Simulation summary

LDA+U gives ordered Mg$_{0.5}$Cd$_{0.25}$Zn$_{0.25}$Te (P$\bar{4}$m2) (+3% isotropic strain within the (110) plane) a volume per atom of 31.6 Å³ per atom. WC gives ordered Mg$_{0.5}$Zn$_{0.5}$Y (Fm$\bar{3}$m) a volume per atom of 23.6 Å³ per atom. PET-MAD-S 1.6 (machine-learned potential) gives AlB2PAs2 (Imm2) (at 5 GPa) a volume per atom of 15.0 Å³ per atom. PET-MAD-S 1.6 (machine-learned potential) predicts that Cr3Si-type Nb$_{3}$Rh (+0.75% isotropic strain within the (001) plane) has a volume per atom of 17.2 Å³ per atom. Experimentally, unstrained Nb3Rh (Pm-3n) has a volume of 16.73 Å³/atom (diffraction).